Pt4NiAl5 in P3m1 by PBE → density 9.522 g/cm³, mean distance to the nearest neighbour 2.516 Å, lattice constant a 3.911 Å, lattice constant c 12.82 Å, mean distance from the Al site to its first shell of neighbours 2.606 Å
PbHfO3 in P4mm by LDA → volume 13.7 Å³ per atom; vs observed: PbHfO3 (Pbam): volume 14.10 Å³/atom (100 K, diffraction)
vacancy-ordered double perovskite dipotassium hexabromoplatinate, (001)-plane biaxial strain: +3% by GW (G0W0 from PBE) → calculated smallest direct gap 2.553 eV
orthorhombic ordered In0.5Al0.5Sb in Amm2 by r2SCAN → volume 27.1 Å³ per atom
orthorhombic Zn2CdSe3 in Cmc2_1 by r2SCAN → electron effective mass 0.12 electron masses
monoclinic HfPtS4 in P2/m, uniaxial strain ε = -3% along [001] by MACE-MPA-0+D3(BJ) (machine-learned potential) (remark: without LO-TO splitting) → highest zone-center phonon 346 cm⁻¹
tetragonal RbMg2AsS in I-4m2 by PBE → elastic constant C11 50.61 GPa, elastic constant C12 23.10 GPa, elastic constant C13 15.81 GPa, elastic constant C33 70.95 GPa, elastic constant C44 -0.33 GPa
CaCdC2O6 in R-3 by r2SCAN → volume 11.9 Å³ per atom